First-principles data

According to r²SCAN, SrAsPN₄ [#9] has a cell volume per atom of 13.3 Å³ per atom.
According to MACE-MPA-0 (machine-learned potential), Pb₂CdSe₂Te [#156] has a cell volume per atom of 29.6 Å³ per atom.
At the PET-OMat-S (machine-learned potential) level, pyrite-type SiP2 [Pa-3] shows a cell volume per atom of 15.7 Å³ per atom. Experiment gives SiP2 (Pa-3) a volume of 15.28 Å³/atom (diffraction).
According to OFR2, TiSiC₂ [#156] (-3% strain applied along the [0001] axis) has a cell volume per atom of 11.5 Å³ per atom.
At the DFT-LDA level, In3GaAsSb3 [R3m] shows a cell volume per atom of 30.7 Å³ per atom.
According to optB86b-vdW, RuIr₃ [#47] has a cell volume per atom of 14.2 Å³ per atom.
At the GGA-PBEsol level, Ga4NAs3 [Cm] shows a cell volume per atom of 19.4 Å³ per atom.
According to HSE12s, In₂B₃As₃Sb₂ [#44] (at a pressure of 16 GPa) has a cell volume per atom of 17.7 Å³ per atom.